Simulation summary

We ran WC on KBr in Fm-3m (on the lattice of KCl) and found that its theoretical smallest direct gap is 4.730 eV. Experimentally, unstrained KBr (Fm-3m) has an optical gap of 6.7 eV (lowest absorption peak).